ε-InSe by DSH => calculated maximum gap around the Fermi energy 1.516 eV, calculated ε(lowest unoccupied) − ε(highest occupied) 1.516 eV [measured: band gap = 1.31 eV (4 K, near-band-edge photoluminescence peak)]
HNiOF in R3m, Pd substituting for Ni, 1 in 7 by PBEsol+U (remark: doubtful) => calculated maximum gap around the Fermi energy 1.547 eV
Al₇P₅As₂ in R3m, neutral aluminum interstitial (Alᵢ), supercell size: 56 atoms by MS0 (remark: doubtful: the moment doesn't fit the electron count, so bands are partly filled on this k-mesh) => calculated maximum gap around the Fermi energy 0.584 eV, calculated ε(lowest unoccupied) − ε(highest occupied) 0.000 eV
stibnite Sb₂S₃ in Pnma, germanium replacing sulfur (GeS) (2-fold site), 1/24 substitution by GW (G₀W₀@r2SCAN) => calculated maximum gap around the Fermi energy 1.319 eV, calculated ε(lowest unoccupied) − ε(highest occupied) 1.319 eV [measured: undoped Sb2S3 (orthorhombic stibnite, Pnma): band gap = 1.7 eV (single crystal, optical absorption)]
ordered Ge₀.₄₃₇₅Si₀.₅₆₂₅ in Cm, phosphorus replacing silicon (PSi) (site 7 of 9), doped with 5.56% phosphorus by optB88-vdW => calculated maximum gap around the Fermi energy 0.483 eV, calculated ε(lowest unoccupied) − ε(highest occupied) 0.000 eV
Rb₂NaAlH₆ in Fm3̄m, tin replacing aluminum (SnAl), 1/4 substitution by r2SCAN => calculated maximum gap around the Fermi energy 1.756 eV, calculated ε(lowest unoccupied) − ε(highest occupied) 0.000 eV
In₄Ga₃BP₈ in P2 by AM05 => calculated maximum gap around the Fermi energy 0.803 eV, calculated ε(lowest unoccupied) − ε(highest occupied) 0.803 eV
ordered Ba₀.₅Sr₀.₅Al₂O₄ in Imm2 by r2SCAN => calculated maximum gap around the Fermi energy 5.125 eV, calculated ε(lowest unoccupied) − ε(highest occupied) 5.125 eV
GdAlO3 perovskite in Pnma, Ge substituting for Al, 1 in 8 by r2SCAN => calculated maximum gap around the Fermi energy 5.147 eV, calculated ε(lowest unoccupied) − ε(highest occupied) 0.000 eV [measured: undoped GdAlO3 (Pnma): optical gap = 7.08 eV (host exciton energy)]
NiO in R-3m, Si substituting for O, 1 in 32 by M08-HX => calculated maximum gap around the Fermi energy 4.842 eV, calculated ε(lowest unoccupied) − ε(highest occupied) 4.842 eV, net spin magnetization integrated over the cell 0.000 μB, maximum local spin moment 1.712 μB [measured: undoped NiO (R-3m): band gap = 4.0 eV (powder, O K-edge x-ray emission and absorption)]
Mg₄HfSnO₈ in F4̄3m, neutral hafnium on the magnesium site (HfMg), supercell size: 28 atoms by LDA => calculated maximum gap around the Fermi energy 1.972 eV, calculated ε(lowest unoccupied) − ε(highest occupied) 0.371 eV
MgCd7Se6Te2 in C2, neutral Cd-on-Te antisite, 32-atom cell by N12-SX => calculated maximum gap around the Fermi energy 1.268 eV, calculated ε(lowest unoccupied) − ε(highest occupied) 1.268 eV
Ga4Al4Te3Se5 in P3m1, Sb substituting for Te (site 1 of 3), 1 in 9 by HSE06+D3(BJ) (remark: doubtful: a missing or small moment may come from starting with too little spin, or none) => calculated maximum gap around the Fermi energy 0.793 eV, calculated ε(lowest unoccupied) − ε(highest occupied) 0.000 eV, net spin magnetization integrated over the cell 0.000 μB, maximum local spin moment 0.000 μB
cubic SrTiO₃ by optB86b-vdW+U => calculated maximum gap around the Fermi energy 1.850 eV, calculated ε(lowest unoccupied) − ε(highest occupied) 1.850 eV [measured: band gap = 3.25 eV (perovskite, ellipsometry)]
Zn₃Se₂Te in P6₃mc by RS-DDH => calculated maximum gap around the Fermi energy 1.342 eV, calculated ε(lowest unoccupied) − ε(highest occupied) 1.342 eV
KNiIrCl₆ in P312 by PBEsol => calculated maximum gap around the Fermi energy 1.003 eV, calculated ε(lowest unoccupied) − ε(highest occupied) 1.003 eV